Simulation summary

Q: What does r2SCAN give for Li3In2CoO6 in C2/m?
A: The atomic volume is 10.0 Å^3/atom.

Q: What does PBEsol give for cubic STO in No. 221 (-0.8% [111] uniaxial strain) (remark: without LO-TO splitting)?
A: The highest-frequency Γ mode without LO–TO splitting is 541 cm^-1.
When unstrained SrTiO3 (cubic perovskite, Pm-3m) is measured, the highest zone-centre phonon is 546 cm⁻¹ (earlier experimental reports).

Task: estimate the PBE0@PBE result for GeO₃Zn₂ in No. 186.
Answer: calculated bandgap 2.53 eV

Task: estimate the r2SCAN result for indium(III) phosphide (InP) (+1.5% [110] uniaxial strain).
Answer: atomic volume 25.9 Å^3/atom
Measurements on unstrained InP (F-43m) find a volume of 25.27 Å³/atom (diffraction).

Task: estimate the LAK result for AlBIn₂N₄ in No. 8.
Answer: hole effective mass (harmonic mean over directions) 1.302 m₀

Task: estimate the PET-OMAD-S (machine-learned potential) result for AlGaP₂ in No. 156 (fixed GaAlAs₂ cell).
Answer: second-order elastic constant C44 35.29 GPa

Task: estimate the PBE0@PBE result for MgO₂Zn in No. 26 (+2% [100] uniaxial strain).
Answer: calculated smallest direct gap 4.559 eV
Measurements on MgO2Zn (alloy, P63mc) find a band gap of 4.5 eV (film).

Q: What does HSE06@PBE give for AlN₂Y in No. 187?
A: The calculated smallest direct gap is 1.517 eV.

Task: estimate the rVV10 result for GaGe2SbTe5 in P3m1 (-0.75% biaxial strain in the (0001) plane).
Answer: atomic volume 29.8 Å^3/atom

Task: estimate the mBJ result for alpha-beryllium sulphate (under 2 GPa).
Answer: calculated bandgap 10.20 eV

Q: What does PBE give for HfO₈Si₃ in No. 25?
A: The formation energy from the elements is -2.62 eV/atom.

Task: estimate the MACE-MPA-0+D3(BJ) (machine-learned potential) result for In7AlP6As2 in Pm.
Answer: bulk modulus B 71 GPa

Task: estimate the PET-OMat-S (machine-learned potential) result for SnSi2O6 in C222.
Answer: atomic volume 16.5 Å^3/atom

Task: estimate the r2SCAN result for LuSc2N3 in Immm (+0.8% uniaxial strain along [001]) (remark: without LO-TO splitting).
Answer: highest-frequency Γ mode without LO–TO splitting 560 cm^-1

Task: estimate the PBEsol result for HgSe₂Zn in No. 156 (-2% [0001] uniaxial strain).
Answer: E_strain 2.678 meV per atom and stress along the uniaxial loading direction (positive for tension) -1.613 GPa

Q: What does PBE give for Hg4SnGeSe8 in C2?
A: The shortest Sn nearest-neighbour distance is 2.583 Å and the largest Sn–ligand distance in the first coordination shell is 2.584 Å.

Q: What does PBE give for PbSe₂Sn in No. 166 (-2.4% (101̄0) biaxial strain)?
A: The lowest zone-centre optic mode frequency (negative when imaginary) is -28.00 cm^-1.

Q: What does PET-OMat-S (machine-learned potential) give for 4H-SiC in P63mc (remark: without LO-TO splitting)?
A: The highest-frequency Γ mode without LO–TO splitting is 903 cm^-1.
In experiments on SiC (3-layer polytype, F-43m), the highest zone-centre phonon is 795 cm⁻¹ (Raman).

Q: What does PBEsol give for Ge₃N₈Si₂Sn in No. 6 (+1% (001) biaxial strain)?
A: The largest N–ligand distance in the first coordination shell is 2.011 Å and the strain component in the direction normal to (001) is -0.748 %.

Q: What does r2SCAN give for nickel (Ni)?
A: The magnetic moment is 0.73 μ_B/atom.
Measurements on it find a saturation moment per atom of 0.604 μB (extrapolated to 0 K).

Task: estimate the vdW-DF-cx result for C₂HfW₃ in No. 194.
Answer: atomic volume 13.3 Å^3/atom

Task: estimate the PBE result for Ba2LaNbO6 in Amm2.
Answer: theoretical density 5.428 g/cm³, average nearest-neighbor distance 2.159 Å, cell length a 8.352 Å, cell length b 6.533 Å, unit cell dimension c 6.755 Å and average La-site bond length (6 nearest neighbors) 2.397 Å

Q: What does PBEsol give for FeHgO₄Pb₂ in No. 123?
A: The formation energy from the elements is -0.94 eV/atom.

Task: estimate the AM05 result for rock-salt TiC in Fm-3m (on the lattice of TiN).
Answer: ν_VRH 0.235, longitudinal wave velocity of the polycrystalline aggregate 10.83 km/s, aggregate shear-wave velocity VS 6.376 km/s and Debye temperature (elastic) 1001 K
When unstrained TiC (Fm-3m) is measured, the longitudinal speed of sound is 10.12 km/s (ceramic, ultrasonic pulse-echo), the transverse speed of sound is 6.1 km/s (ceramic, 96% dense, pulse-echo ultrasonic) and the Debye temperature is 916 K (single crystal). When unstrained TiC (NaCl type, Fm-3m) is measured, the Poisson's ratio is 0.188 (ceramic, 296 K, hot pressed, porosity below 2%).

Q: What does GFN1-xTB (tight binding) give for Mo₃ReS₈ in No. 25 (-2% (010) biaxial strain) (remark: doubtful: it relaxed to a cell whose proportions differ from the given one's by over 8%)?
A: The N(E) within ~0.4 eV of EF is 0.257 states/eV per atom, the E_strain is 8.235 meV per atom and the mean in-plane stress (negative in compression) is -3.765 GPa.

Q: What does LDA give for Co8Si3Ge in Pm (no spin)?
A: The N(E) within ~0.4 eV of EF is 1.041 states/eV per atom.

Task: estimate the PET-MAD-S 1.6 (machine-learned potential) result for CdZn2S3 in R3 (-2% biaxial strain in the (0001) plane).
Answer: E_strain 6.814 meV per atom and mean in-plane stress (negative in compression) -2.550 GPa

Q: What does PBEsol give for a 2D sheet of GaIn₂S₉Sc₃ (remark: doubtful)?
A: The ionization energy is 7.11 eV.

Q: What does PBEsol give for Bi₄MgO₁₂Zn in No. 6 (+0.8% (001) biaxial strain)?
A: The calculated bandgap is 0.20 eV.

Q: What does PBEsol give for InO₃Sc in No. 155 (+0.5% [11̄00] uniaxial strain)?
A: The ⟨ε⊥⟩ is -0.177 %.

Task: estimate the PBEsol result for Zr2FeCu3 in R-3m (remark: doubtful).
Answer: formation energy from the elements -0.12 eV/atom

Q: What does SevenNet-l3i5+D3(BJ) (machine-learned potential) give for Ge₅SiSn₂ in No. 40?
A: The configurational energy (I4̄ ordering taken as zero) is 9.156 meV per atom.